According to r²SCAN, a neutral Sc vacancy in MgY3Sc3Se8 in R-3m (30-atom cell) has a density of states N(E) averaged over approximately E_F ± 0.4 eV of 0.265 states/eV per atom.
According to r2SCAN+SOC, tetragonal TiNbAu intermetallic in P4/nmm has a density of states N(E) averaged over approximately E_F ± 0.4 eV of 0.860 states/eV per atom.
According to GGA-PBEsol, a substitutional Re atom in α-elemental tin (1/32 substitution) (remark: doubtful) has a density of states N(E) averaged over approximately E_F ± 0.4 eV of 0.262 states/eV per atom.
According to r²SCAN, tetragonal ordered Ta0.5Nb0.5Pt7 in P4/mmm has a density of states N(E) averaged over approximately E_F ± 0.4 eV of 0.823 states/eV per atom.
According to HSE, a neutral C interstitial in TiV4Cr in C2/m (24-atom cell) has a density of states N(E) averaged over approximately E_F ± 0.4 eV of 0.948 states/eV per atom.
At the GGA-PBEsol level, a neutral Sc-on-Mg antisite in MgSc2Mn in P4/mmm (32-atom cell) shows a density of states N(E) averaged over approximately E_F ± 0.4 eV of 1.070 states/eV per atom, a spin polarization P close to the Fermi level of -38.06 % and a highest spin magnetic moment among all atomic sites of 1.196 μB.
According to HISS, monoclinic BaIn3Bi2 intermetallic in C2/m has a density of states N(E) averaged over approximately E_F ± 0.4 eV of 0.314 states/eV per atom.
According to LDA+SOC, tetragonal Co4Pt5Ni intermetallic in P4/mmm has a density of states N(E) averaged over approximately E_F ± 0.4 eV of 1.370 states/eV per atom, a highest spin magnetic moment among all atomic sites of 1.767 μB and a maximum absolute local orbital moment of 0.090 μB.
At the GGA-PBEsol level, P incorporated on the As sublattice (P_As) (site 3 of 4) in monoclinic cobalt palladium arsenide (CoPdAs6) in C2/m (substitution level 1/24) shows a density of states N(E) averaged over approximately E_F ± 0.4 eV of 0.383 states/eV per atom.
At the r²SCAN level, neutral Ru on the Al site (Ru_Al) in trigonal Y3RuAl3Sn2 intermetallic in P31m (supercell size: 27 atoms) shows a density of states N(E) averaged over approximately E_F ± 0.4 eV of 0.408 states/eV per atom.
According to r2SCAN+SOC, monoclinic SrCa2Pt8Pd intermetallic in C2/m has a density of states N(E) averaged over approximately E_F ± 0.4 eV of 0.588 states/eV per atom.
At the r²SCAN level, Ir substituting for Co (site 2 of 3) in Ti2Co3Ni4Al5 in P4mm (8.33% Ir) shows a density of states N(E) averaged over approximately E_F ± 0.4 eV of 0.647 states/eV per atom.
At the vdW-DF3-opt2 level, a bismuth substitutional on aluminum in Pt₃Al in Pm3̄m, no. 221 (1 out of 8) shows a density of states N(E) averaged over approximately E_F ± 0.4 eV of 0.558 states/eV per atom.
According to DFT-LDA, L21 Co2FeAl has a density of states N(E) averaged over approximately E_F ± 0.4 eV of 0.676 states/eV per atom, a spin polarization P close to the Fermi level of -33.44 % and a highest spin magnetic moment among all atomic sites of 2.620 μB. In the lab, CoFe0.5Al0.5 (Pm-3m) shows an ordered moment of 2.68 μB (film, 10 nm, for Fe, 300 K, XMCD sum rules).
At the r²SCAN level, Ge incorporated on the Si sublattice (Ge_Si) in tetragonal LaV2Si2C in P4/mmm (substitution level 1/8) shows a density of states N(E) averaged over approximately E_F ± 0.4 eV of 0.615 states/eV per atom.
At the r2SCAN+SOC level, neutral vanadium on the Ta site in rhombohedral vanadium niobium tantalum carbide (V2NbTa2C5) in R-3m (supercell size: 40 atoms) (remark: doubtful: the cells may differ in a second way, such as a distortion that only some of them made, so their differences needn't come from the stated change) shows a density of states N(E) averaged over approximately E_F ± 0.4 eV of 0.402 states/eV per atom.
According to AM05, tetragonal Mg5RhAg intermetallic in P4/mmm has a density of states N(E) averaged over approximately E_F ± 0.4 eV of 0.409 states/eV per atom.
At the r²SCAN level, Rh incorporated on the Co sublattice (Rh_Co) (14-fold site) in tetragonal Fe2CoPd intermetallic in P4/mmm (doped with 16.7% rhodium) shows a density of states N(E) averaged over approximately E_F ± 0.4 eV of 0.590 states/eV per atom, a spin polarization P close to the Fermi level of -61.35 %, a net spin magnetization integrated over the cell of 48.47 μB and a highest spin magnetic moment among all atomic sites of 3.225 μB.
At the vdW-DF2 level, trigonal tin platinum selenide (SnPt3Se8) in P-3m1 shows a density of states N(E) averaged over approximately E_F ± 0.4 eV of 0.179 states/eV per atom.
According to DFT-LDA, D03-ordered Fe3Al has a density of states N(E) averaged over approximately E_F ± 0.4 eV of 1.106 states/eV per atom, a spin polarization P close to the Fermi level of -24.78 % and a highest spin magnetic moment among all atomic sites of 2.319 μB. In experiments on it, the ordered moment is 1.5 μB (for Fe).
At the HSE level, In5Al in Cmmm (remark: doubtful) shows a density of states N(E) averaged over approximately E_F ± 0.4 eV of 0.422 states/eV per atom.
According to GGA-PBEsol, triclinic Sc15Mo3N16F2 in P1 (distant pair) has a density of states N(E) averaged over approximately E_F ± 0.4 eV of 0.307 states/eV per atom and a pair binding energy (negative = bound) of 0.143 eV.
At the HSE level, MgLaSn in P63/mmc shows a density of states N(E) averaged over approximately E_F ± 0.4 eV of 0.430 states/eV per atom.
According to GGA-PBEsol, Ru incorporated on the Rh sublattice (Ru_Rh) in tetragonal europium rhodium aluminum silicide (EuRhAl4Si2) in P4/mmm (substitution level 1/4) has a density of states N(E) averaged over approximately E_F ± 0.4 eV of 0.573 states/eV per atom, a spin polarization P close to the Fermi level of 54.88 %, a net spin magnetization integrated over the cell of 27.37 μB and a highest spin magnetic moment among all atomic sites of 6.731 μB.